crystal  space group  method  remark  result  experimental value
Ca(ClO$_{2}$)$_{2}$  Ccce  r2SCAN+rVV10  -  formation energy -1.01 eV/atom  Ca(ClO2)2 (phase not stated): formation enthalpy -162.1 kcal/mol (298 K)
LiAlCl$_{4}$  Pc  LDA  -  TDDFT absorption depth at 30.4 nm 479.0 nm; TDDFT absorption depth at 58.4 nm 13.8 nm; R(30.4 nm) from TDDFT 0.24 %; R(58.4 nm) from TDDFT 6.8 %; α⁻¹(30.4 nm)/α⁻¹(58.4 nm) 34.8  -
Zn$_{2}$GaSbN$_{4}$  Pna2$_{1}$  r²SCAN  -  ρ 6.31 g/cm^3; decomposition energy ΔE$_{d}$ (compound minus competing phases) 29 meV atom⁻¹; cohesive energy per atom 3.60 eV/atom  -
LiGe$_{2}$As$_{3}$  Imm2  r²SCAN  -  ρ 4.53 g/cm^3; decomposition energy ΔE$_{d}$ (compound minus competing phases) 40 meV atom⁻¹; cohesive energy per atom 3.19 eV/atom; N(E$_{F}$) 0.03 per eV per atom  -
Ag$_{9}$Cu$_{8}$Ga$_{21}$O$_{36}$  P$\bar{3}$m1  r²SCAN  the magnetic order is undecided  maximum on-site magnetic moment 0.06 μB; magnetic polarization J 0.00 T; magnitude of the spin polarisation of the Fermi-level density of states 29 %  -
Li2RhGe  F-43m  r²SCAN  -  formation energy -0.52 eV/atom  -
NiAs-type TiSb  -  r²SCAN  -  photon-energy span of the hyperbolic band 0.00 eV; C*$_{ab}$ 2; lightness L* 75; a* -2; CIELAB b* 1; minimum plasma energy over polarizations 2.00 eV  -
InTe  R$\bar{3}$m  PBE  -  theoretical energy band gap 0.00 eV  InTe (I4/mcm): band gap 0.22 eV (polycrystal, optical absorption)